hexagonal Ir6TiSi2 in P-6, external pressure of 9 GPa
functional: DFT (LDA)
near-Fermi-level density of states (DOS, window half-width ≈ 0.2 eV): 0.819 states/eV per atom

orthorhombic Li2PdO2 in Immm, (100) plane strained biaxially by +1%
functional: r²SCAN+D3(BJ)
⟨ε∞⟩: 4.856

orthorhombic tantalum digermanide in Pnma
functional: DFT-PBE
theoretical density: 10.50 g/cm^3
average nearest-neighbour interatomic distance: 2.653 Å
lattice parameter along the a axis: 6.547 Å
cell length b: 3.501 Å
unit-cell parameter c: 9.006 Å
average of the 9 shortest interatomic distances from the Ta site: 2.766 Å
observed: TaGe2 (CrSi2 type, P6222): density = 11.392 g/cm³ (X-ray density)

tetragonal WMoO6 in P4cc, (001) plane strained biaxially by +1%
functional: HSE06@PBE
theoretical bandgap energy: 2.32 eV

Ba2TiSnO6 in P4/mmm, +2.4% biaxial strain in the (001) plane
functional: SCAN
strain energy per atom: 15.16 meV/atom
direction-averaged in-plane stress σip (positive for tension): 7.420 GPa

monoclinic Au3Al2GaTe6 in Cm
functional: DFT-PBEsol
near-Fermi-level density of states (DOS, window half-width ≈ 0.4 eV): 0.265 states/eV per atom

hexagonal LaMn2Li3 in P6/mmm
functional: MACE-MPA-0 (machine-learned potential)
remark: not the ground state
compression modulus: 35 GPa

monoclinic Ag2PdSn in Pm, ε_[100] = -0.8%, uniaxial
functional: MACE-MPA-0 (machine-learned potential)
atomic volume: 18.3 Å3/atom

ZrClF in P63/mmc, on the lattice of TiClF
functional: DFT (LDA)
near-Fermi-level density of states (DOS, window half-width ≈ 0.2 eV): 0.774 states/eV per atom

Ni in I4/mmm
functional: DFT-PBE
theoretical bandgap energy: 0.00 eV
observed: Ni (Fm-3m): band gap = 0 eV (a metal, no gap)

orthorhombic WTiO4 in Pmn2_1, (001) plane strained biaxially by +1%
functional: PET-OMAD-S (machine-learned potential)
atomic volume: 10.8 Å3/atom

β-silicon nitride, (0001) plane strained biaxially by -1.2%
functional: DFT-PBEsol
strain energy per atom: 5.393 meV/atom
direction-averaged in-plane stress σip (positive for tension): -6.760 GPa